DFT results

| Crystal | Space group | System | lab value | Functional | Remark | Result |
|---|---|---|---|---|---|---|
| InGaAlP3 | P3m1 | -1% biaxial strain in the (0001) plane | - | GGA-PBEsol | - | hole conductivity effective mass (directional harmonic mean) 0.247 m0; strain energy 2.374 meV atom⁻¹; mean in-plane normal stress in the tension-positive convention -1.706 GPa |
| trigonal GaAl₃B₂N₆ | P3m1, no. 156 | - | - | rSCAN | - | calculated VBM–CBM gap 4.0 eV |
| MgSiO₃ ilmenite | - | - | a = 4.722, c = 13.56 Å (ilmenite, hexagonal setting, powder X-ray diffraction), density = 3.795 g/cm³ (ilmenite structure, 298 K) | GGA-PBEsol | - | lattice parameter along the a axis 4.763 angstrom; c 13.61 angstrom; volumetric mass density 3.741 g/cc; average nearest-neighbor distance 1.824 angstrom |
| rhombohedral KNbO₃ | R3m, no. 160 | - | KNbO3 (orthorhombic perovskite, Amm2): formation enthalpy = -1336 kJ/mol (powder, 298 K, oxide melt solution calorimetry with thermochemical cycle) | GGA-PBEsol | - | formation energy per atom -2.6 eV/atom |
| Pt2Ni2SiGe3 | Pm | - | - | r²SCAN | - | volume 15 A^3/atom |
| Cd2SSe | P-4m2 | - | - | GW (G₀W₀@PBE) | - | calculated Eg^dir 1.439 eV |
| tetragonal MnP₄ | I4/mmm, no. 139 | I4/mmm symmetry prior to optimization | - | GGA-PBEsol | not the ground state | formation energy per atom 0.1 eV/atom |
| rutile (TiO₂) | - | - | - | r²SCAN | doubtful: it includes the strain energy of another functional's geometry | energy relative to anatase 11.08 meV atom⁻¹ |